Computed values

CdLi9Mg2O3 (#164) | DFT (PBEsol) (remark: without LO-TO splitting) | ω_max(Γ) 426 cm^-1
cupric fluoride (#64), lattice fixed to that of AuF2 | rVV10 | mean density of states in a window of roughly ±0.2 eV centred on E_F 0.381 states/eV per atom | spin polarisation near the Fermi level -35.71 % | largest atomic spin magnetic moment 0.442 μB; vs measured: CuF2 (P21/c): ordered moment 0.75 μB (for Cu, at 1.9 K, by neutron diffraction, on a powder)
GeMgO6Zn4 (#143) | DFT (PBEsol) | formation energy -1.6 eV per atom
BaSr2Ti3O9 (P4/mmm), +1% biaxial strain in the (100) plane | PET-OMAD-S (machine-learned potential) | elastic strain energy 2.541 meV per atom | mean in-plane normal stress in the tension-positive convention 3.333 GPa
C7H5IO2 (P21), at 4.5 GPa | rVV10 | hole effective mass m_h* harmonically averaged over directions 1.167 mₑ
BiGaHf2Ni2 (#115), lattice fixed to that of Hf2Pt2GaBi | r2SCAN meta-GGA | calculated smallest direct gap 0.245 eV
15R-carborundum (#160), uniaxial strain ε = -1.6% along [1-100] | DFT (PBEsol) | cell volume per atom 10 Å3/atom; vs measured: unstrained SiC (P3m1): volume 10.34 Å³/atom (diffraction)
GaPd2RhSc4 (#166) | r2SCAN meta-GGA | formation energy -0.9 eV per atom
CoInSc2 (#123) | DFT (PBEsol) | lowest ω_opt(Γ) (< 0 if imaginary) 103.1 cm^-1
C2PbSeTi4 (#187) | HSE06 hybrid DFT | cell volume per atom 14 Å3/atom
CdMgO6Zn4 (#8) | r2SCAN meta-GGA | cell volume per atom 13 Å3/atom
Co4FePt8 (#12), external pressure of 8 GPa | HSE06 hybrid DFT | net magnetization 1.1 Bohr magnetons per atom